First-principles data

| Crystal | Symmetry | Case | Method | Remark | Net moment [μB/atom] | experimental value |
|---|---|---|---|---|---|---|
| Al3CoTa4 | Cm, monoclinic | - | HISS | - | 0.33 | - |
| U3Si2C2 | I4/mmm, tetragonal | - | GGA-PBEsol | - | 0.56 | - |
| AlFe | Pm-3m, cubic | ε = +2% along [110], all other strain components zero | HISS | doubtful: the cells may be in different spin or electronic states, so their differences needn't come from the stated change | 1.23 | - |
| InNiF3 | Pm-3m | - | mBJ | - | 0.00 | - |
| Pt4FePd3 | P4/mmm, tetragonal | - | optB88-vdW | - | 0.47 | - |
| D019 WCo3 | P63/mmc | - | HISS | doubtful: the run may have ended in a false, metastable or unconverged electronic or spin state | 1.64 | - |
| Y2CoNi4Si3 | P-4m2 | at 2 GPa | LDA | - | 0.17 | - |
| CoY | Cmcm, orthorhombic | in the YAl lattice | rev-vdW-DF2 | - | 0.31 | CoY (amorphous): saturation moment per atom = 0.3 μB (film, 4.2 K) |
| Fe5SbAs3 | Imm2, orthorhombic | - | GGA-PBEsol | - | 0.77 | - |
| Fe7Ni | Cmmm | - | r²SCAN | - | 2.34 | - |
| Al8Mn4U | I4/mmm, tetragonal | - | GGA-PBEsol | doubtful | 0.41 | - |
| MnGe | P213 | spins parallel | PBEsol+SOC | - | 0.94 | MnGe (cubic B20 (FeSi type), P213): saturation moment per atom = 1 μB (ceramic, high-field magnetisation) |
| WMnB | P4/mbm, tetragonal | in the MoWB lattice | HSE | - | 1.26 | - |
| SnFe5 | C2/m, monoclinic | FM ordering | HSE | - | 2.30 | - |
| Pd2Cr | Fmmm, orthorhombic | - | LDA | - | 0.00 | - |
| CrCs2F5 | P4/mmm, tetragonal | in the Cs2MoF5 lattice | GGA-PBEsol | - | 0.00 | - |
| Mn2SrTe3 | P-3m1, trigonal | - | LDA | not the ground state | 1.63 | - |
| MnK2Br4 | I4/mmm, tetragonal | - | TASK | not the ground state | 0.71 | - |
| GaCo3 | Pm-3m, cubic | +2% equibiaxial strain in (001), other strain components zero | PBEsol+SOC | - | 1.00 | - |
| Mn2N | Pnnm, orthorhombic | +2% (001) biaxial strain | r²SCAN | - | 1.71 | - |
| RuAuF6 | R-3 | - | GGA-PBEsol | - | 0.37 | - |
| Sn2Mn2Lu | I4/mmm, tetragonal | - | LDA | not the ground state | 0.89 | - |
| Cu4Ti3 | I4/mmm, tetragonal | ε = -2.4% along [001], all other strain components zero | GGA-PBEsol | - | 0.05 | - |
| Co4Si | I4/m, tetragonal | moments aligned ↑↑↓ | LDA (VWN) | doubtful | 0.00 | - |